With PET-OMat-S (machine-learned potential), we obtain for Al2In3As3P2 (R3m) a bulk modulus of 58 GPa.

With MACE-MPA-0+D3(BJ) (machine-learned potential), we obtain for GeC2O6 (C2) a bulk modulus of 117 GPa.

Calculations on cubic lead titanate (Pm-3m) with GGA-PBE yield a bulk modulus of 172 GPa. Experiment gives PbTiO3 (tetragonal perovskite, P4mm) a bulk modulus of 85.7 GPa (X-ray diffraction).

With GGA-PBE, we obtain for ScN (P63/mmc) (started as NiAs type) a bulk modulus of 185 GPa. In the lab, ScN (Fm-3m) shows a bulk modulus of 221 GPa (powder, synchrotron XRD in a diamond anvil cell to 53.9 GPa).